Calculated properties

formula; symmetry; system; method; remark; result; expt.
spinel magnesium orthogermanate; -; -3% [001] uniaxial strain; PET-OMAD-S (machine-learned potential); without LO-TO splitting; highest phonon wavenumber at q = 0 (without LO–TO splitting) 751 cm⁻¹; unstrained Mg2GeO4 (Fd-3m): highest zone-centre phonon = 777 cm⁻¹ (powder, Raman)
TeSe2; C2; -2.25% biaxial strain in the (010) plane; HSE06+D3(BJ); -; calculated smallest direct gap 1.395 eV; -
SrCaLa4In2N2; I4/mmm; -; HSE; without LO-TO splitting; highest phonon wavenumber at q = 0 (without LO–TO splitting) 378 cm⁻¹; -
GaClBr2; P1; lattice parameters set to InClBr2 values; PET-MAD-S 1.6+D3(BJ) (machine-learned potential); without LO-TO splitting; highest phonon wavenumber at q = 0 (without LO–TO splitting) 266 cm⁻¹; -
Sr2CN2F2; P-3m1; uniaxial ε_[1-100] = +1%, ε⊥ = 0; HSE06+BSE; -; "exciton binding energy (lowest direct state) 1.335 eV; n(589 nm) with excitonic effects 1.675"; -
zincblende indium mononitride; -; at a pressure of 7.5 GPa; r²SCAN; -; "unit cell dimension a 4.920 angstrom; volumetric mass density 7.186 g/cc; mean nearest-neighbour (NN) spacing 2.130 angstrom; d_min(N–first shell) 2.130 angstrom; distance from N to its farthest first-shell neighbor 2.130 angstrom; ΔV/V -4.698 %"; "InN (cubic, F-43m) at ambient pressure: density = 6.97 g/cm³ (X-ray); InN (zincblende, F-43m) at ambient pressure: a = 4.97 Å"
BaScAl; P4/nmm; -; revTPSS; -; volume per atom 32 A^3/atom; -
InAl2P2As; I-4m2; -; GW (G₀W₀@r²SCAN); -; calculated smallest direct gap 2.560 eV; -
Pd3Pt5In4; P-1; -; r²SCAN; -; formation energy -0.5 eV per atom; -
HfZrBr8; P2; -; DFT-LDA; -; effective mass of electrons 1.74 m_e; -
TiPdGe; Pnma; -; MS2; -; average DOS within approximately ±0.4 eV of the Fermi level 0.438 states/eV per atom; -
YCuAl; P-62m; -; SevenNet-0 (machine-learned potential); -; volume per atom 19 A^3/atom; -
LiMoOsIn; F-43m; -; HSE; -; volume per atom 15 A^3/atom; -
Sc3CuAl3Si2; P-62m; -; MACE-MPA-0 (machine-learned potential); -; "c44 87.17 GPa; Voigt-Reuss-Hill Poisson ratio ν_VRH 0.236; longitudinal wave velocity of the polycrystalline aggregate 7.125 km/s; isotropic aggregate VS 4.189 km/s; Debye temperature ΘD from the average sound velocity 540.7 K"; -
Li2MgGa; Fm-3m; -; BEEF-vdW; -; formation energy -0.2 eV per atom; -
AgAlSe2; P42/m; -; GGA-PBEsol; -; volume per atom 28 A^3/atom; AgAlSe2 (I-42d): volume = 23.83 Å³/atom (diffraction)
Rh2Sn3Si; Fmm2; -; PET-OMat-S (machine-learned potential); -; lowest Γ-point phonon frequency excluding acoustic modes (imaginary reported as negative) -25.86 cm⁻¹; -
Ba2PI; P-3m1; -; PET-OMat-S (machine-learned potential); -; volume per atom 41 A^3/atom; -
ZnO (zinc monoxide); P63mc; -; GGA-PBEsol; -; calculated smallest direct gap 0.616 eV; ZnO (wurtzite, P63mc): band gap = 3.37 eV
Zr2MgIn; Pmmm; -; HSE; -; lowest Γ-point phonon frequency excluding acoustic modes (imaginary reported as negative) 118.0 cm⁻¹; -
Ta2VSi6; C222; -; HSE; -; calculated band gap 0.0 eV; -
Sr2Ir3Rh; R-3m; -; HSE; doubtful: it includes the strain energy of another functional's geometry; formation energy -0.3 eV per atom; -
LaPtGe2Al; I4mm; -; r²SCAN+SOC; -; volume per atom 20 A^3/atom; -
Mg5ZnO6; P-3m1; at a pressure of 5 GPa; GLLB-SC; -; calculated smallest direct gap 6.372 eV; -
FeCoB; Ima2; -; MACE-MPA-0 (machine-learned potential); -; "isotropic aggregate VS 4.360 km/s; Debye temperature ΘD from the average sound velocity 697.5 K"; -
Sc2CaSnO6; R3; -; r²SCAN; without LO-TO splitting; highest phonon wavenumber at q = 0 (without LO–TO splitting) 659 cm⁻¹; -
In6NP4As; P3m1; at a pressure of 1 GPa; r²SCAN50; -; volume per atom 23 A^3/atom; -
Rb2La2SSe3; P3m1; on the lattice of Cs2La2SSe3; evGW0@r²SCAN; -; calculated smallest direct gap 4.181 eV; -
SnGe4Pb; Imm2; at a pressure of 3 GPa; SCAN; -; calculated band gap 0.0 eV; -
B3N2Sb; R32; -; SCAN0; -; calculated smallest direct gap 2.550 eV; -
AgCuZnGeTe4; I-4; biaxial ε∥ = +0.75%, (001) plane; HSE; doubtful; calculated smallest direct gap 0.406 eV; -
CaMgBiH; P4/nmm; -; r²SCAN; -; mh* (harmonic average over directions) 0.244 m_e; -